Ra$_2$TiO$_4$ (C2/m, #12)
functional: HSE06
computed least direct gap: 5.08 eV

Na$_2$Sr$_2$W$_3$O$_{12}$ (P1, #1)
functional: HSE06
computed least direct gap: 5.80 eV
density: 5.20 g/cm³
energy above competing phases: 49 meV/atom

KAl(CO$_3$)$_2$ (R$\bar{3}$c, #167)
functional: HSE06
computed least direct gap: 7.11 eV

K$_4$Te$_2$(CO$_3$) (P$\bar{3}$m1, #164)
functional: HSE06
computed least direct gap: 1.96 eV

elpasolite Cs$_2$NaYBr$_6$ (Fm$\bar{3}$m, #225)
functional: r2SCAN
computed least direct gap: 4.73 eV

Rb$_2$Y$_2$SnS$_6$ (P$\bar{3}$1m, #162)
functional: HSE06
computed least direct gap: 2.54 eV

CuAl$_3$Te$_5$ (C222$_1$, #20)
functional: HSE06
computed least direct gap: 1.63 eV

Mg3CoO4 (Pm-3m)
functional: r2SCAN
computed least direct gap: 1.22 eV

SrMgSiS$_4$ (I$\bar{4}$, #82)
functional: HSEsol
computed least direct gap: 3.76 eV
density: 2.78 g/cm³

MnO$_2$ (C2/m, #12)
functional: r2SCAN+U
computed least direct gap: 2.02 eV
experimental value: MnO2 (pyrolusite, P42/mnm): band gap 0.25 eV

TlCuHgTe2 (Pnma)
functional: HSE06
computed least direct gap: 0.66 eV

AgCa$_2$SbSe$_4$ (Cmmm, #65)
functional: HSE06
computed least direct gap: 1.74 eV

KBaAu$_3$Sb$_2$ (R$\bar{3}$m, #166)
functional: HSE06
computed least direct gap: 0.10 eV

Eu2SiO4 (P21/m)
functional: r2SCAN+rVV10
computed least direct gap: 0.49 eV
experimental value: Eu2SiO4 (P21/c): band gap 2.5 eV (295 K, optical absorption edge)

P$_8$S$_{19}$ (R3, #146)
functional: r2SCAN+D4
computed least direct gap: 2.08 eV

Li$_3$YSb$_2$ (P$\bar{3}$m1, #164), treated as non-magnetic
functional: r2SCAN
computed least direct gap: 1.14 eV

CsCdAlSe$_3$ (C222$_1$, #20)
functional: HSE06
computed least direct gap: 3.26 eV

Cs$_2$NiBr$_6$ (Fm$\bar{3}$m, #225)
functional: r2SCAN
computed least direct gap: 0.44 eV

Li$_2$MgF$_4$ (Cmmm, #65), treated as non-magnetic
functional: r2SCAN+rVV10
computed least direct gap: 8.89 eV

Zn$_2$P$_2$S$_6$ (C2/m, #12)
functional: HSE06
computed least direct gap: 3.58 eV

La2CuAuSe4 (Pma2)
functional: HSE06
computed least direct gap: 1.72 eV

TaNCl$_2$ (P2$_1$/m, #11)
functional: HSE06
computed least direct gap: 3.19 eV

BiTaO$_4$ (I4$_1$/amd, #141)
functional: HSE06
computed least direct gap: 4.48 eV
experimental value: BiTaO4 (P-1): band gap 2.77 eV (powder, UV-visible diffuse reflectance)

NaCaYF$_6$ (P3, #143)
functional: HSE06
computed least direct gap: 9.96 eV